EuMg2Bi2 (P-3m1): theory against experiment

Net moment
- lab: 1.36 μB (saturation moment per atom, trigonal CaAl2Si2-type, single crystal, 2 K, SQUID magnetometry)
- calculated, LDA: 1.399 μB/atom
- calculated, PBEsol: 1.4 μB/atom
- calculated, PBE: 1.399 μB/atom
- calculated, r²SCAN: 0 μB/atom
- calculated, r2SCAN+rVV10: 0 μB/atom
- calculated, r2SCAN+D4: 1.4 μB/atom

Lattice constant a
- lab: 4.772 Å (173 K, diffraction)
- lab: 4.77 Å (single crystal, single-crystal X-ray diffraction at 200 K)
- lab: 4.772 Å (trigonal CaAl2Si2-type, 300 K, powder XRD)
- calculated, PBEsol: 4.766 Å

Band gap
- lab: 0.3 eV (powder, thermal gap from Arrhenius fit of intrinsic resistivity)
- calculated, r²SCAN: 0.30 eV
- calculated, HSE06: 0.98 eV
- calculated, LDA: 0.00 eV
- calculated, r2SCAN+D4: 0.00 eV
- calculated, PBEsol: 0.00 eV
- calculated, r2SCAN+rVV10: 0.23 eV
- calculated, PBE: 0.00 eV